{"compound": "Ag2GaBTe2Se2", "space_group": "C2", "method": "DFT-r2SCAN", "E_f [eV atom⁻¹]": -0.21}
{"compound": "sodium pentasulfide", "space_group": "C2/m", "method": "SevenNet-l3i5 (machine-learned potential)", "E_f [eV atom⁻¹]": -0.39, "experimental value": "Na2S5 (Pnma): formation enthalpy -410 kJ/mol (powder, 298.15 K, experimental value quoted from the National Bureau of Standards tables)"}
{"compound": "Zr4TiVN6", "space_group": "P3m1", "method": "DFT-r2SCAN", "E_f [eV atom⁻¹]": -1.76}
{"compound": "Ga3Al5", "space_group": "Cmmm", "method": "TM", "remark": "doubtful: the cell isn't fully relaxed", "E_f [eV atom⁻¹]": 0.01}
{"compound": "BaCaC2O6", "space_group": "P2_1/m", "method": "AM05", "remark": "doubtful: it includes the strain energy of another functional's geometry", "E_f [eV atom⁻¹]": -2.30}
{"compound": "Ta-Ru compound Ta3Ru", "space_group": "P4/mmm", "method": "OFR2", "remark": "doubtful: it includes the strain energy of another functional's geometry", "E_f [eV atom⁻¹]": -0.27}
{"compound": "L21 Ni2CuSb", "method": "MACE-MPA-0 (machine-learned potential)", "E_f [eV atom⁻¹]": -0.09}
{"compound": "Cs2Be2Br3Cl3", "space_group": "P1", "method": "DFT-r2SCAN", "E_f [eV atom⁻¹]": -1.84}
{"compound": "Sn2PbGeSe2Te2", "space_group": "Pm", "method": "DFT-r2SCAN", "remark": "doubtful: it includes the strain energy of another functional's geometry", "E_f [eV atom⁻¹]": -0.31}
{"compound": "scandium titanium niobium oxide (Sc2TiNbO7)", "space_group": "Cm", "method": "TPSS", "remark": "doubtful: it includes the strain energy of another functional's geometry", "E_f [eV atom⁻¹]": -3.05}
{"compound": "InAl4N2P3", "space_group": "R3m", "method": "DFT-PBEsol", "E_f [eV atom⁻¹]": -0.49}
{"compound": "yttrium lutetium tantalum oxide (YLu2TaO7)", "space_group": "Cmcm", "method": "SevenNet-l3i5 (machine-learned potential)", "E_f [eV atom⁻¹]": -3.45}
{"compound": "B19 MoRh", "method": "DFT-PBEsol", "E_f [eV atom⁻¹]": -0.22}
{"compound": "W-Mo-Rh-Ag compound WMoRhAg", "space_group": "Pmmm", "method": "DFT-r2SCAN", "E_f [eV atom⁻¹]": 0.36}
{"compound": "Nb2Mo2CN3", "space_group": "P3m1", "method": "DFT (LDA)", "remark": "doubtful: it includes the strain energy of another functional's geometry", "E_f [eV atom⁻¹]": -0.95}
{"compound": "CdIn2GeSbAs3", "space_group": "Cm", "method": "WC", "remark": "doubtful: it includes the strain energy of another functional's geometry", "E_f [eV atom⁻¹]": -0.08}
{"compound": "Mn-Cu-Al compound MnCuAl2", "space_group": "P4/mmm", "method": "DFT (LDA)", "E_f [eV atom⁻¹]": -0.27}
{"compound": "Sn2Hg2STe2Se", "space_group": "Pm", "method": "r2SCAN+rVV10", "E_f [eV atom⁻¹]": -0.22}
{"compound": "Zr2CN4", "space_group": "P-3m1", "method": "MACE-MPA-0 (machine-learned potential)", "E_f [eV atom⁻¹]": -1.07}
{"compound": "CaAgSi3", "space_group": "I4mm", "method": "N12", "E_f [eV atom⁻¹]": -0.18}
{"compound": "strontium scandium aluminum oxide (Sr2ScAlO6)", "space_group": "Fm-3m", "method": "DFT-HSE06", "remark": "doubtful: it includes the strain energy of another functional's geometry", "E_f [eV atom⁻¹]": -2.69}
{"compound": "ZnCd2HgS3Se", "space_group": "Pm", "method": "AM05", "E_f [eV atom⁻¹]": -0.49}
{"compound": "titanium iridium nickel germanide (TiIrNiGe)", "space_group": "I-4m2", "method": "PET-OMat-S (machine-learned potential)", "E_f [eV atom⁻¹]": -0.57}
{"compound": "Ti-Hg-Cu compound TiHg2Cu3", "space_group": "P-3m1", "method": "DFT (LDA)", "remark": "doubtful: it includes the strain energy of another functional's geometry", "E_f [eV atom⁻¹]": 0.04}